{"compound": "hexagonal ordered In₀.₂₅Al₀.₇₅Se", "space_group": "P6₃mc", "method": "r2SCAN+D3(BJ)", "CBM effective mass [m0]": 0.50}
{"compound": "tetragonal ordered Sn₀.₂₅Ge₀.₇₅Se₂", "space_group": "P-4", "method": "PET-MAD-S 1.6 (machine-learned potential)", "formation energy from the elements [eV atom⁻¹]": -0.33}
{"compound": "MgTiCuZn", "space_group": "F-43m", "method": "rev-vdW-DF2", "D(E) averaged from about 0.2 eV below to about 0.2 eV above EF [states/eV per atom]": 0.537, "Fermi-surface average of vF [10⁵ m/s]": 4.180}
{"compound": "cubic Zr₃GeO₈", "space_group": "P-43m", "method": "SCAN", "formation energy from the elements [eV atom⁻¹]": -3.37}
{"compound": "Cu2In", "space_group": "Cmcm", "system": "+1% biaxial strain in the (001) plane", "method": "r2SCAN+D3(BJ)-ATM", "D(E) averaged from about 0.2 eV below to about 0.2 eV above EF [states/eV per atom]": 0.266, "strain energy per atom [meV per atom]": 0.892, "mean in-plane stress (negative in compression) [GPa]": 0.989}
{"compound": "hexagonal MoN (molybdenum mononitride)", "space_group": "P6₃/mmc", "system": "+1% uniaxial strain along [0001]", "method": "vdW-DF3-opt1", "cell volume per atom [Å³ per atom]": 10.0, "measured": "unstrained MoN (P63mc): volume 10.01 Å³/atom (diffraction)"}
{"compound": "tetragonal Pb₇SnS₈", "space_group": "P4/mmm", "method": "r2SCAN0", "remark": "doubtful: the k-mesh, or the interpolation on it, may be too coarse", "calculated direct gap Eg,dir [eV]": 1.198}
{"compound": "trigonal ordered Hg₀.₂₅Zn₀.₇₅S₀.₅Te₀.₅", "space_group": "P3m1", "method": "MACE-MPA-0 (machine-learned potential)", "remark": "without LO-TO splitting", "highest phonon wavenumber at q = 0 (without LO–TO splitting) [cm-1]": 271}